Calculated properties

| Compound | Space group | Case | Functional | Remark | Volume per atom [Å3/atom] | observed |
|---|---|---|---|---|---|---|
| Hf3VO8 | C2/m | uniaxial strain ∥ [010]: +1% | PBEsol | - | 11.8 | - |
| SnSi5 | P3m1 | - | GFN1-xTB (tight binding) | - | 23.4 | - |
| SiO2 | P6222 | biaxial ε∥ = +2.4%, (10-10) plane | rigid-ion Morse (force field) | - | 14.2 | unstrained SiO2 (P6222): volume = 13.23 Å³/atom (diffraction) |
| RbFe2S3 | Cmcm | uniaxial strain ∥ [100]: -0.8% | PBE | - | 22.8 | unstrained RbFe2S3 (Cmcm): volume = 23.52 Å³/atom (diffraction) |
| Se | Pm-3m | - | LDA | - | 21.4 | Se (P21/c): volume = 30.28 Å³/atom (diffraction) |
| ScTaO4 | Cmc21 | - | CHGNet 0.3.0 (machine-learned potential) | - | 13.0 | - |
| Na2MoSe4 | P-62m | - | MACE-MPA-0 (machine-learned potential) | doubtful: it relaxed to a cell whose proportions differ from the given one's by over 8% | 22.9 | - |
| Ni2AgSn | Fm-3m | -1.5% uniaxial strain along [111] | LDA | - | 13.7 | - |
| Co2NiCu | Imm2 | - | PBEsol | - | 10.6 | - |
| AuAg9InSn | Pm | - | MACE-MPA-0 (machine-learned potential) | - | 18.8 | - |
| Ni3Cu3In2 | R-3m | - | PET-OMat-S (machine-learned potential) | - | 13.6 | - |
| BiCoO3 | P4mm | at 6 GPa | LDA | - | 10.5 | - |
| Ti2Pt2SiGe | P-4m2 | - | r2SCAN | - | 17.2 | - |
| TiSiO4 | Pnc2 | biaxial ε∥ = -2%, (001) plane | rigid-ion Morse (force field) | doubtful: it relaxed to a cell whose proportions differ from the given one's by over 8% | 9.6 | - |
| TiN | - | - | SevenNet-l3i5 (machine-learned potential) | - | 9.6 | volume = 9.49 Å³/atom (diffraction) |
| Ru2Ga | Cmmm | - | PBEsol | - | 14.0 | - |
| Be4TaCr | P63/mmc | - | PBE | - | 10.2 | - |
| Na2Zn3Te4 | P-43m | biaxial ε∥ = -0.5%, (111) plane | LDA | - | 28.3 | - |
| cubic CsPbBr3 | - | - | PBE | - | 43.3 | volume = 40.45 Å³/atom (diffraction) |
| AlB2N2P | P3m1 | - | LDA | - | 9.3 | - |
| cubic perovskite BaFeO3 | - | - | PBE | - | 12.4 | BaFeO3 (R3m): volume = 13.08 Å³/atom (293 K, diffraction) |
| ordered GeS0.4Se0.6 | R-3m | - | PBE | - | 21.6 | - |
| BaMgF4 | R-3m | - | PBE | - | 15.5 | BaMgF4 (Cmc21): volume = 14.50 Å³/atom (200 K, diffraction) |
| simple cubic Bi | Pm-3m | - | LDA | - | 32.7 | Bi (R-3m): volume = 35.38 Å³/atom (diffraction) |
| PbZrO3 | P4mm | - | PBE | - | 15.0 | PbZrO3 (Pbam): volume = 14.25 Å³/atom (300 K, diffraction) |
| LaGaSc2O6 | R3 | biaxial ε∥ = -2.4%, (10-10) plane | PBE | - | 12.0 | - |
| Sc2GaAlS6 | R3 | uniaxial strain ∥ [0001]: -2% | PET-OMAD-S+D3(BJ) (machine-learned potential) | - | 18.5 | - |
| Fe2Co4CdSi | R-3m | - | PBEsol | - | 11.6 | - |
| In2GaAlO6 | R3 | uniaxial strain ∥ [0001]: -1% | PBEsol | - | 10.5 | - |
| orthorhombic Ba2SiO4 | - | external pressure of 1.5 GPa | rigid-ion Morse (force field) | - | 16.1 | Ba2SiO4 (Pnma) at ambient pressure: volume = 15.84 Å³/atom (diffraction) |
| ordered GaP0.25As0.75 | Pm | - | TPSS | - | 22.6 | - |
| Hf2Ru5N7 | C2/m | - | PET-OMAD-S (machine-learned potential) | - | 9.9 | - |